Crystal & Space group & System & Method & Result & experiment \\
\hline
Na2CaTa2O7 & I4/mmm & - & r2SCAN+rVV10 & elastic shear modulus 60.9 GPa; Young's modulus E 158 GPa & - \\
TmNi2Be3 & P6/mmm & - & GGA-PBE & elastic shear modulus 63.1 GPa; Young's modulus E 162 GPa & - \\
NbAuAl & P63/mmc & - & r²SCAN & elastic shear modulus 74.4 GPa; Young's modulus E 195 GPa & - \\
tetragonal TaZnAl & #91 & - & r²SCAN & elastic shear modulus 126 GPa; Young's modulus E 303 GPa & - \\
tetragonal RuIrCu$_{2}$Zn$_{4}$ & #123 & - & r²SCAN & elastic shear modulus 45 GPa; Young's modulus E 125 GPa & - \\
monoclinic Tb$_{3}$Ta$_{2}$B$_{10}$ & #12 & NSP calculation & GGA-PBE & elastic shear modulus 199 GPa; Young's modulus E 457 GPa & - \\
LiBiF6 & P42/m & - & r²SCAN & elastic shear modulus 4.1 GPa; Young's modulus E 11 GPa & - \\
monoclinic Lu$_{2}$PaS$_{4}$ & #10 & NSP calculation & r²SCAN & elastic shear modulus 47.5 GPa; Young's modulus E 119 GPa & - \\
cubic GdAu$_{2}$Cd & #225 & - & r²SCAN & elastic shear modulus 16 GPa; Young's modulus E 47 GPa & - \\
cubic CePt$_{3}$ & #221 & - & GGA-PBE & elastic shear modulus 65.6 GPa; Young's modulus E 175 GPa & - \\
AgAu2Sn2 & P-3m1 & no spin & r²SCAN & elastic shear modulus 15 GPa; Young's modulus E 41 GPa & - \\
tetragonal CoNiAl$_{2}$ & #123 & - & r²SCAN & elastic shear modulus 113 GPa; Young's modulus E 279 GPa & - \\
RbZn2Sb2 & I4/mmm & - & r2SCAN+rVV10 & elastic shear modulus 16 GPa; Young's modulus E 40 GPa & - \\
tetragonal SrEuRu$_{4}$P$_{4}$ & #123 & - & r²SCAN & elastic shear modulus 57 GPa; Young's modulus E 143 GPa & - \\
orthorhombic Th$_{2}$ReOs$_{3}$ & #63 & - & r²SCAN & elastic shear modulus 50 GPa & - \\
rhombohedral Rb$_{3}$Au$_{3}$Bi$_{2}$ & #166 & - & r2SCAN+rVV10 & elastic shear modulus 10 GPa; Young's modulus E 25 GPa & - \\
orthorhombic TbCoGa & #62 & NSP calculation & GGA-PBE & elastic shear modulus 42 GPa; Young's modulus E 111 GPa & - \\
Na12O5Cl2 & I4/mmm & - & r2SCAN+rVV10 & elastic shear modulus 21 GPa; Young's modulus E 51 GPa & - \\
cubic MgPd$_{2}$Ga & #225 & - & GGA-PBE & elastic shear modulus 29 GPa; Young's modulus E 80 GPa & - \\
rhombohedral KCd$_{4}$Bi$_{3}$ & #166 & - & r²SCAN & elastic shear modulus 11 GPa; Young's modulus E 29 GPa & - \\
Dy1 In1 Ni4 & F-43m & - & GGA-PBE & elastic shear modulus 53.8 GPa; Young's modulus E 142 GPa & - \\
rhombohedral Ta$_{3}$Mo$_{2}$C$_{4}$ & #166 & - & r²SCAN & elastic shear modulus 167.3 GPa; Young's modulus E 426 GPa & - \\
β-disilver telluride & #14 & - & r2SCAN+rVV10 & elastic shear modulus 17 GPa; Young's modulus E 47 GPa & - \\
orthorhombic TlAuS & #62 & - & r2SCAN+rVV10 & elastic shear modulus 5 GPa; Young's modulus E 14 GPa & - \\
cubic Cs$_{2}$NaCeF$_{6}$ & #225 & - & r²SCAN & elastic shear modulus 18.5 GPa; Young's modulus E 47 GPa & - \\
hexagonal Ti$_{9}$Be$_{4}$B$_{8}$Te$_{3}$ & #189 & - & r²SCAN & elastic shear modulus 146 GPa; Young's modulus E 338 GPa & - \\
triclinic Rb$_{5}$Nb$_{4}$VO$_{15}$ & #1 & - & r2SCAN+rVV10 & elastic shear modulus 28 GPa; Young's modulus E 73 GPa & - \\
BaHgO2 & P63/mmc & - & r2SCAN+rVV10 & elastic shear modulus 9 GPa; Young's modulus E 24 GPa & - \\
orthorhombic NiSbAs & #31 & - & r²SCAN & elastic shear modulus 55 GPa; Young's modulus E 140 GPa & - \\
B4 Co4 Pr1 & P4$_{2}$/n & - & GGA-PBE & elastic shear modulus 114 GPa; Young's modulus E 290 GPa & - \\
TaOs3 & P63/mmc & - & GGA-PBE & elastic shear modulus 126.9 GPa; Young's modulus E 338 GPa & - \\
hexagonal TaB$_{2}$ (tantalum diboride) & #194 & - & r²SCAN & elastic shear modulus 243 GPa; Young's modulus E 573 GPa & TaB2 (P6/mmm): shear modulus 228 GPa (powder), Young's modulus 551 GPa (powder) \\